Si2GeN4 (P21/m), (010) surface, 4.4 Å film | MACE-MPA-0 (machine-learned potential) | surface energy: 2.26 J/m2
ε-InSe (P-6m2), sheet, 2 layers | HSE06 | calculated band gap: 1.76 eV; vs expt.: InSe (P-6m2): optical gap = 1.9 eV (film, 2 layers, 300 K, photoluminescence)
Mg4SeTe3 (Cm), (010) surface, 11.3 Å film | PBE | electron affinity: 3.38 eV
NbMo2S3Se3 (P3m1), neutral S vacancy (V_S) (site 1 of 3), 36-atom cell | SCAN | density of states within about 0.4 eV of the Fermi level: 0.240 states/eV per atom
CoZnO3 (R-3), neutral Co vacancy (V_Co), 40-atom cell | SCAN | net spin moment of the cell: 11 μB | largest spin moment on one atom: 0.761 μB
TiMoS4 (Cm) | PET-MAD-S 1.6 (machine-learned potential) (remark: doubtful: it includes the strain energy of another functional's geometry) | energy of formation: -1.12 eV/atom
L10 CoNi (110) (P4/mmm), 6.9 Å film | PBEsol | surface energy: 2.79 J/m2
MnPS3, neutral Mn vacancy in a sheet, 30-atom cell | PBE (remark: not the ground state) | work function: 5.53 eV
MoPt2-type VNi2 (010), 8.8 Å film | PBEsol | surface energy: 3.24 J/m2
wurtzite InSb (P63mc) | LDA (remark: doubtful: it includes the strain energy of another functional's geometry) | energy of formation: -0.05 eV/atom; vs expt.: InSb (F-43m): formation enthalpy = -30.5 kJ/mol
Mo4S5Te3 (P3m1), Se-for-S substitution (Se_S) (site 1 of 5), 1 in 20 | MACE-MPA-0+D3(BJ) (machine-learned potential) | substitution energy: 0.35 eV
zincblende CdSe (F-43m) | PET-OMAD-S+D3(BJ) (machine-learned potential) | shear modulus (Hill average): 13.61 GPa | Young's modulus (Hill average): 37.77 GPa | elastic constant C11: 66.12 GPa | elastic constant C12: 51.42 GPa | elastic constant C44: 20.53 GPa | Poisson's ratio (Hill average): 0.388; vs expt.: CdSe (F-43m): Young's modulus = 53 GPa (film, on GaSb (211)B substrate, nanoindentation); CdSe (P63mc): shear modulus = 15.29 GPa (polycrystal, 295 K, from pulse-echo speeds of sound), Poisson's ratio = 0.37
Sn2GeSi (R3m) | PBEsol | energy of formation: 0.08 eV/atom
TlGaTe2 (I4/mcm) | PET-MAD-S 1.6 (machine-learned potential) | bulk modulus: 24 GPa
MoSi2-type Hf2Cu (100) (I4/mmm), 6.3 Å film | PBE (remark: doubtful: it includes the strain energy of another functional's geometry) | surface energy: 2.05 J/m2
Be4TiV (F-43m), Zr-for-Ti substitution (Zr_Ti), 25% Zr | RPBE | density of states within about 0.4 eV of the Fermi level: 0.569 states/eV per atom | spin polarisation near the Fermi level: -36.69 % | net spin moment of the cell: 9.265 μB | largest spin moment on one atom: 1.459 μB
MgLu2Ga (Fm-3m), (110) surface, 10.0 Å film | SevenNet-0 (machine-learned potential) | surface energy: 0.70 J/m2
PbBr2 (P63mc), sheet, 1 layer | r²SCAN | ionization energy: 7.31 eV
Tc (Fm-3m), Mn substituting for Tc, 1 in 27 | PBE | density of states within about 0.4 eV of the Fermi level: 1.096 states/eV per atom | spin polarisation near the Fermi level: 0.09 % | net spin moment of the cell: 1.241 μB | largest spin moment on one atom: 2.087 μB
Nb3CoNi7 (Cm) | PBE | density: 8.979 g/cm³ | mean distance to the nearest neighbour: 2.554 Å | lattice constant a: 8.299 Å | lattice constant b: 3.641 Å | lattice constant c: 9.463 Å | β of the conventional cell: 104.5 °
Al2PSb (P3m1) | PBE+D3(BJ) | calculated band gap: 0.32 eV
rock-salt InN (Fm-3m), (001) surface, 7.0 Å film | WC (remark: doubtful) | density of states within about 0.2 eV of the Fermi level: 0.126 states/eV per atom
rhombohedral Al4C3 (R-3m), (11-20) surface, 8.3 Å film | PET-OMat-S (machine-learned potential) | surface energy: 1.86 J/m2
Mg5Zn (P2/m), Li-for-Zn substitution (Li_Zn), 1 in 4 | PBEsol | lattice constant a: 5.372 Å | lattice constant b: 3.173 Å | lattice constant c: 14.75 Å | mean distance from the doped site to its 12 nearest neighbours: 3.041 Å | change in volume per atom: 0.753 %